ordered Mg0.5Cd0.5S0.25Se0.25Te0.5 (Pmm2) by LAK (remark: doubtful: it includes the strain energy of another functional's geometry) → energy of mixing ΔE_mix (reference states: Cd4SSeTe2 and Mg4SSeTe2, both in space group Pmm2) -0.075 meV per atom
Al1 N4 Ti3 (P3m1) by rev-vdW-DF2 (remark: doubtful: it includes the strain energy of another functional's geometry) → formation energy per atom -1.5 eV/atom
Au1 Ga1 Li1 (F-43m), (1 1 0) facet, 6.4-Å-thick slab by PBE+D3(BJ) (remark: doubtful) → electronic density of states near the Fermi level (within about 0.2 eV) 0.357 states/eV per atom
Cu4Zn (I4/m), (110) surface, 4.1 Å film by PBE → average nearest-neighbor distance ⟨d_NN⟩ 2.481 angstrom, film thickness (nucleus to nucleus) 2.933 angstrom, minimum interatomic distance 2.477 angstrom
α-quartz SiO2, (0001) facet, 7.4-Å-thick slab by PBEsol → EA 5.0 eV [measured: SiO2 (amorphous): electron affinity 0.9 eV (300 K, approximate)]
Ge2 N4 Si1 (I-42d) by PBE → formation energy per atom -0.3 eV/atom
LiCdPO4 (C2), Ag substituting for Cd, under +1.6% of biaxial strain in the (110) plane, 1 in 5 by PBEsol → total spin magnetic moment of the cell 1 μ_B, maximum atom-resolved spin moment 0.359 μ_B
Mo2GaC MAX phase by PBEsol → unit-cell parameter a 3.036 angstrom, length of lattice vector c 13.07 angstrom [measured: a = 3.01, c = 13.18 Å (powder)]
Cu1 Ru2 Ti1 (P4/mmm), (1 1 0) facet, 8.7-Å-thick slab by PBEsol → γ_surf 2.1 J m-2
zinc-blende AlAs (F-43m), neutral point defect Vac(As), 32-atom simulation cell by r²SCAN → total spin magnetic moment of the cell 1 μ_B, maximum atom-resolved spin moment 0.050 μ_B
Ni3Fe (I4/mmm), Au substituting for Ni (site 1 of 2), 1 in 24 by PBEsol → electronic density of states near the Fermi level (within about 0.4 eV) 0.961 states/eV per atom, electron spin polarization in an energy window around E_F -54.48 %, total spin magnetic moment of the cell 35.79 μ_B, maximum atom-resolved spin moment 2.768 μ_B
In3 Lu1 (Pm-3m), (1 1 1) facet, 10.4-Å-thick slab by SCAN (remark: doubtful) → electronic density of states near the Fermi level (within about 0.2 eV) 0.442 states/eV per atom
In1 Sn1 (P4/mmm) by PBE → ρλ along the c-axis 7.613 10⁻¹⁶ Ω m²
Cd2 Se1 Te2 Zn1 (Imm2) by Stillinger-Weber (force field) (remark: without LO-TO splitting) → maximum zone-center phonon frequency (no LO-TO splitting) 290 cm^-1
Cu1 Ir1 (R-3m), neutral point defect Vac(Ir), 32-atom simulation cell by r²SCAN → electronic density of states near the Fermi level (within about 0.4 eV) 0.947 states/eV per atom
Mg2Ag5 (Immm) by SevenNet-0 (machine-learned potential) → formation energy per atom -0.1 eV/atom
ordered Ru2Ge0.5Si0.5 (Pmn21) by PBE → electronic density of states near the Fermi level (within about 0.4 eV) 0.822 states/eV per atom
ordered Si0.5Ge0.25Sn0.25 (P3m1), (11-20) facet, 4.1 Å thick hydrogen-passivated film by HSEsol → calculated E_g (direct) 3.669 eV
ZnCdSnO4 (Pmc21) by MACE-MPA-0 (machine-learned potential) → V/N 13 Å^3/atom
Al1 Nb1 O4 (Cmc21) by MACE-MPA-0 (machine-learned potential) → maximum zone-centre phonon frequency ω_max of the modelled cell 954.4 cm^-1
ordered Cd0.5Hg0.5Se0.5Te0.5 (R3m), (11-20) facet, 8.9-Å-thick slab by revTPSS (remark: doubtful: it includes the strain energy of another functional's geometry) → γ_surf 0.1 J m-2
O16 Sr2 Zr7 (R-3), neutral point defect H(i), 25-atom simulation cell by PBE → total spin magnetic moment of the cell 1 μ_B, maximum atom-resolved spin moment 0.263 μ_B
C1 Hf1 N2 Zr2 (Immm), (0 0 1) facet, 9.8-Å-thick slab by PBE → calculated energy gap 0.0 eV
monoclinic HfO2, (0 0 1) facet, 7.8-Å-thick slab by PBE → IP 7.2 eV